DFT results

- CdS$_{2}$Zn in #115, same cell size and shape as CdZnSe$_{2}$: r²SCAN (remark: without LO-TO splitting) ω$_{max}$(Γ) 256 cm^-1
- Ag$_{3}$CsO$_{2}$ in #164: SevenNet-l3i5 (machine-learned potential) (remark: without LO-TO splitting) ω$_{max}$(Γ) 534 cm^-1
- Cs5Ag3 in P3m1: PET-OMat-S (machine-learned potential) (remark: without LO-TO splitting) ω$_{max}$(Γ) 82 cm^-1
- ZrSiS in P4/nmm, -2.4% biaxial strain in the (001) plane: MACE-MPA-0+D3(BJ) (machine-learned potential) (remark: without LO-TO splitting) ω$_{max}$(Γ) 381 cm^-1; vs observed: unstrained ZrSiS (tetragonal PbFCl-type, P4/nmm): highest zone-centre phonon = 347 cm⁻¹ (single crystal, 300 K, Raman spectroscopy)
- MoSi$_{6}$W$_{2}$ in #21: PBEsol (remark: without LO-TO splitting) ω$_{max}$(Γ) 422 cm^-1
- 1T-tin diselenide, +2% equibiaxial strain in (0001), other strain components zero: PBE+D3(BJ) (remark: without LO-TO splitting) ω$_{max}$(Γ) 232 cm^-1
- LiMgPdSn in #216: PBE (remark: without LO-TO splitting) ω$_{max}$(Γ) 360 cm^-1
- In4BSc3N8 in P3m1: PET-OMat-S (machine-learned potential) (remark: without LO-TO splitting) ω$_{max}$(Γ) 1141 cm^-1
- MgTiO3 in R-3, on the lattice of CdTiO3: r²SCAN (remark: without LO-TO splitting) ω$_{max}$(Γ) 655 cm^-1; vs observed: unstrained MgTiO3 (R-3): highest zone-centre phonon = 714 cm⁻¹ (powder, 293 K, Raman spectroscopy)
- quartz-type germanium dioxide, -1.5% [1$\bar{1}$00] uniaxial strain: PBEsol (remark: without LO-TO splitting) ω$_{max}$(Γ) 902 cm^-1; vs observed: unstrained GeO2 (P3121): highest zone-centre phonon = 960 cm⁻¹ (Raman)
- Sn2SiN4 in Fd-3m: MACE-MPA-0 (machine-learned potential) (remark: without LO-TO splitting) ω$_{max}$(Γ) 708 cm^-1
- cubic perovskite potassium tantalate, +3% [110] uniaxial strain: PBEsol (remark: without LO-TO splitting) ω$_{max}$(Γ) 533 cm^-1; vs observed: unstrained KTaO3 (cubic perovskite, Pm-3m): highest zone-centre phonon = 838 cm⁻¹ (232 K, infrared reflectance)